Computed values

At the HSE06@PBE level, In₃GaSe₄ (space group No. 156) ([112̄0] axis strained by +2%, remaining dimensions unchanged) shows a calculated smallest direct gap of 0.771 eV. At the GGA-PBEsol level, InBNAs (space group No. 156) shows a shear modulus (Hill average) of 65.01 GPa, a Young's modulus (Hill average) of 165.4 GPa, an elastic constant C11 of 224.1 GPa, an elastic constant C12 of 69.59 GPa, an elastic constant C13 of 47.65 GPa and an elastic constant C33 of 315.7 GPa. At the CHGNet 0.3.0 (machine-learned potential) level, rock salt strontium monoxide (space group No. 225) (uniaxial [001] strain of +1%) shows a volume of 18 Å³ per atom. As measured, unstrained SrO (Fm-3m) has a volume of 17.19 Å³/atom (298 K, diffraction). At the optB88-vdW level, CuGa₅Se₈ (space group No. 216) (lattice fixed to that of CuAl₅Se₈) shows a calculated band gap of 0.0 eV. At the PET-OMat-S (machine-learned potential) level, Tl2ZnI4 (space group P21) shows an energy of formation of -0.8 eV per atom. At the LDA level, GeSb₂Se₄ (space group No. 119) shows a volume of 25 Å³ per atom. According to PET-OMAD-S+D3(BJ) (machine-learned potential), In2BN3 (space group Cmc21) (remark: without LO-TO splitting) has a top optical phonon of 874 cm⁻¹. At the PET-OMAD-S+D3(BJ) (machine-learned potential) level, InGa₃SeS₃ (space group No. 156) ((0001) plane strained biaxially by +1.6%) shows an energy relative to the unstrained cell of 4.139 meV/atom and a mean in-plane stress, positive in tension of 1.824 GPa. According to r²SCAN, TaHf₇Si₈ (space group No. 47) has a density of 9.949 g/cm³, a mean distance to the nearest neighbour of 2.677 Å, a lattice constant a of 3.823 Å, a lattice constant b of 7.525 Å, a lattice constant c of 9.601 Å and a mean distance from the Ta site to its 12 nearest neighbours of 2.897 Å. At the HSE06@PBE level, AlBN₂ (space group No. 6) ((001) plane strained biaxially by -1.2%) shows a calculated smallest direct gap of 4.521 eV. At the GGA-PBE level, KLaTi2O6 (space group Amm2) (+2.25% shear strain between [100] and [001]) shows a mean distance to the nearest neighbour of 2.054 Å, a shortest distance from K to its first shell of neighbours of 2.751 Å and a longest distance from K to its first shell of neighbours of 2.999 Å. According to rSCAN, hcp columbium has a calculated band gap of 0.0 eV. In the lab, Nb (phase not stated) shows a band gap of 0 eV (a metal, no gap).